- rutile NbO₂ (No. 136): DFT (PBE) ρ_calc 5.779 g/cm3, avg. NN distance rNN 2.027 Å, unit-cell edge length a 4.962 Å, c-axis lattice parameter 2.915 Å, mean distance between the niobium site and the 6 closest atoms 2.061 Å [measured: density = 5.9 g/cm³ (rutile type), a = 4.82, c = 2.98 Å (C4 (rutile type))]
- LiCoF₄ (No. 14), uniaxially strained by -3% along [100]: PBE0 (remark: not the ground state) maximum local spin moment 3.168 μ_B [measured: LiCoF4 (P21/c): ordered moment = 3.62 μB (for Co, at 2 K, by neutron diffraction, on a powder)]
- Rb₂Sn₂Cl₃I₃ (No. 47): DFT (PBE) unit-cell edge length a 5.523 Å, lattice parameter b 6.041 Å, c-axis lattice parameter 12.66 Å, ρ_calc 3.521 g/cm3, avg. NN distance rNN 3.125 Å
- Sb2GaP2As (P3m1): PBE+D3(BJ) (remark: doubtful: it relaxed to a cell whose proportions differ from the given one's by over 8%) formation enthalpy 0.2 eV per atom